DFT results

* Na₂TlNbO₄ (space group I4̄2m), -1% biaxial strain in the (001) plane: PBEsol energy difference ΔE with respect to the unstrained lattice 0.589 meV atom⁻¹, avg. in-plane stress (+ = tension) -0.557 GPa
* TeSO6 (space group R-3): evGW0@r2SCAN calculated bandgap 3.50 eV
* Ga2AlN2As (space group P3m1), at 6 GPa: PET-MAD-S 1.6 (machine-learned potential) lowest Γ-point phonon frequency excluding acoustic modes (imaginary reported as negative) 44.29 1/cm
* Nb₃C (space group Immm): HISS density of states within about 0.2 eV of the Fermi energy 0.393 states/eV per atom, average Fermi velocity 5.120 10⁵ m/s
* ordered Mg₀.₅Zn₀.₅O (space group R3m): GLLB-SC calculated minimum direct band gap 3.857 eV [expt.: Mg0.5Zn0.5O (alloy, P63mc): band gap = 4.5 eV (film)]
* ordered ZrRhAs₀.₇₅P₀.₂₅ (space group P4̄3m): PBEsol me* 0.35 m₀
* ordered NaGaSe₀.₅Te₁.₅ (space group C2): r²SCAN E_form -0.79 eV atom⁻¹
* MgHfGa₂ (space group P4/mmm): SOGGA Debye temperature from elastic wave velocities 356.9 K
* Cd2Mg2SeTe3 (space group P3m1): LDA average volume per atom 31.6 Å3/atom
* Nb₃W₂Al (space group P4/mmm): r²SCAN electron-phonon resistivity at 300 K 27.6 μΩ-cm
* Mg₄ZnGa (space group P4/mmm): HSE06 average volume per atom 20.2 Å3/atom
* ordered Cu₅Sn₀.₅Ge₀.₅ (space group C2/m): r²SCAN calculated bandgap 0.00 eV
* LaYSc₂Au₄Ga₄ (space group C2/m): r²SCAN density of states within about 0.4 eV of the Fermi energy 0.433 states/eV per atom
* ordered NaIn₀.₅Al₀.₅Se₂ (space group I4̄), on the lattice of Ag2InAlSe4: PBEsol (remark: without LO-TO splitting) highest-frequency Γ mode without LO–TO splitting 378 1/cm
* MgHgS2 (space group P3m1): r²SCAN me* 0.15 m₀
* ordered SrGa₀.₅Al₀.₅ (space group R3m): r2SCAN+D3(BJ) E_form -0.37 eV atom⁻¹